| compound | symmetry | case | theory | remark | result | measured |
|---|---|---|---|---|---|---|
| Hf₄MoN₄ | I4/m, tetragonal | - | r²SCAN | - | shear modulus 155 GPa; Young's modulus 388 GPa | - |
| Li2IrGa | F-43m | - | the Boltzmann equation for a metal (r2SCAN, scaled by Ziman's formula, with PBEsol's spin-orbit correction) | - | phonon-limited resistivity at 77 K by Ziman's formula in r2SCAN, with any correction for spin-orbit coupling 1.43 μΩ cm | - |
| PdVO4 | I41md | (100) surface | r²SCAN | - | surface energy 0.2 J/m2 | - |
| HfTi2N2 | Immm | - | r2SCAN+rVV10 | - | magnetic moment 0.0 μB/atom | - |
| ordered Sr₀.₂₅Ca₀.₇₅O | R3̄m, rhombohedral | - | r2SCAN, at 300 K with vibrations | - | volume at 300 K with vibrations by r2SCAN 14.81 Å³ per atom | - |
| Ti₆ON₂ | P3̄1m, trigonal | - | r²SCAN | - | density 4.99 g/cm³; energy above competing phases 15 meV/atom; cohesive energy 6.12 eV/atom; states at Fermi level 0.67 per eV per atom | - |
| ordered TiSn₀.₅Si₁.₅ | Pmmn, orthorhombic | - | r²SCAN | - | magnetic moment 0.0 μB/atom | - |
| CsMgSbTe₃ (130) | Cmc2₁, orthorhombic | - | r2SCAN+rVV10 | perhaps lowered by a distortion | surface energy 0.3 J/m2 | - |
| CaCuCd₂ | Cmcm, orthorhombic | - | r²SCAN | - | formation energy -0.3 eV/atom | - |
| antiperovskite Nd₃InN | - | - | r²SCAN | - | volume 25 Å³/atom | volume = 24.70 Å³/atom (diffraction) |
| Ga₃O₃N | R3̄m, rhombohedral | - | HSE06 | - | calculated least direct gap 3.39 eV; calculated band gap with spin-orbit coupling 3.39 eV | - |
| Cu₂HgSiSe₄ | Pmn2₁, orthorhombic | - | HSE06 | - | calculated least direct gap 1.05 eV | - |
| SiTe | R3m, rhombohedral | temperature: 300 | Boltzmann equation in r2SCAN+rVV10 | without scattering by electrons | mean lattice thermal conductivity at 300 K by the Boltzmann equation in r2SCAN 6.70 W/(m K); lattice thermal conductivity in its worst direction at 300 K by the Boltzmann equation in r2SCAN 5.42 W/(m K); ratio of the best direction's lattice thermal conductivity to the worst's at 300 K by the Boltzmann equation in r2SCAN 1.35 | - |
| Ti₅Sn₃ (0001) | P6₃/mcm, hexagonal | - | r²SCAN | - | work function 3.6 eV | - |
| LaAgO₂ | R3̄m, rhombohedral | - | HSE06 | - | calculated least direct gap 4.28 eV; calculated band gap with spin-orbit coupling 4.19 eV | - |
| Ca₄Hg₃Bi | I4/mmm, tetragonal | - | r2SCAN, with independent particles | - | film's extinction coefficient k at 248 nm 1.72; film's refractive index n at 248 nm 1.33 | - |
| Li₂Ca₃N₆ | P6₃/mcm, hexagonal | - | r²SCAN | - | formation energy -0.6 eV/atom | - |
| BeCdGe₂As₄ | I4̄2m, tetragonal | - | Boltzmann equation in the hybrid HSE06 | k-mesh untested | ratio of the best direction's lattice thermal conductivity to the worst's at 300 K by the Boltzmann equation in HSE06 1.42; lattice thermal conductivity in its worst direction at 300 K by the Boltzmann equation in HSE06 13.53 W/(m K); mean lattice thermal conductivity in HSE06 at 300 K 17.3 W/(m K) | - |
| TbS | Pm3̄m, cubic | - | r²SCAN | - | ratio of the second-greatest to the greatest of the three principal plasma energies 1; share of sunlight that a flat surface absorbs 55 %; transmittance of daylight through a film 10 nm thick 68 %; plasmonic quality −ε1/ε2 at 633 nm 0.00; reflectance at 633 nm 27 %; contrast of the reflectance between polarisations at 633 nm 0 points | - |
| AgZn₂AlS₄ | I4̄2m, tetragonal | - | r²SCAN | - | lattice thermal conductivity along a at 300 K by the Boltzmann equation in r2SCAN 4.69 W/(m K); lattice thermal conductivity along b at 300 K by the Boltzmann equation in r2SCAN 4.69 W/(m K); lattice thermal conductivity along c at 300 K by the Boltzmann equation in r2SCAN 3.49 W/(m K); free path beyond which half of the heat is carried at 300 K by the Boltzmann equation in r2SCAN 103.2 nm; mean lattice thermal conductivity with one isotope of each element at 300 K by the Boltzmann equation in r2SCAN 4.37 W/(m K); share of the heat-carrying phonons' scattering that is by four-phonon collisions at 300 K by the Boltzmann equation in r2SCAN 23.0 % | - |
| B2 IrAl | Pm3̄m, cubic | - | r²SCAN | - | magnetic moment 0.0 μB/atom | - |
| GeMoO₄ | C2/m, monoclinic | temperature: 300 | Boltzmann equation in the hybrid HSE06 | - | mean width of the phonons, as a share of their frequency, at 300 K by the Boltzmann equation in HSE06 0.87 %; share of the lattice thermal conductivity that is tunnelling between modes at 300 K by the Boltzmann equation in HSE06 1.88 % | - |
| SnSe5 | C2/m | - | HSE06 | - | magnetic moment 0.0 μB/atom | - |
| CaRuO4 | P-1 | - | r²SCAN | - | free path beyond which half of the heat is carried at 300 K by the Boltzmann equation in r2SCAN 12.4 nm; share of the heat-carrying phonons' scattering that is by four-phonon collisions at 300 K by the Boltzmann equation in r2SCAN 6.0 % | - |
| Ti₅O₂ | C2/m, monoclinic | - | r2SCAN with spin-orbit coupling | - | inversion energy by r2SCAN (negative if inverted) -0.08 eV | - |
| GaCrO3 | C2/c | - | r2SCAN+U | - | volume 11 Å³/atom | - |
| SrVO₂(PO₄) | P2₁/c, monoclinic | - | r²SCAN | - | static dielectric constant 12 | - |
| half-Heusler MgPtSb | - | - | PBEsol | - | formation energy -0.7 eV/atom | - |
| ordered HgSe₀.₇₅S₀.₂₅ | P4̄m2, tetragonal | - | r²SCAN | - | volume 29 Å³/atom | - |
| Sc₂CoCuSn₂ | Pmc2₁, orthorhombic | - | PBEsol | - | bulk modulus 107 GPa | - |
| Bi₂TiO₅ | Cmc2₁, orthorhombic | - | r²SCAN | - | lattice thermal conductivity along a at 300 K by the Boltzmann equation in r2SCAN 1.12 W/(m K); lattice thermal conductivity along b at 300 K by the Boltzmann equation in r2SCAN 1.31 W/(m K); lattice thermal conductivity along c at 300 K by the Boltzmann equation in r2SCAN 1.56 W/(m K); free path beyond which half of the heat is carried at 300 K by the Boltzmann equation in r2SCAN 5.0 nm; mean lattice thermal conductivity with one isotope of each element at 300 K by the Boltzmann equation in r2SCAN 1.33 W/(m K); share of the heat-carrying phonons' scattering that is by four-phonon collisions at 300 K by the Boltzmann equation in r2SCAN 20.7 % | - |
| LaGaTe₂ | P2₁/m, monoclinic | - | HSEsol | - | static dielectric constant 29 | - |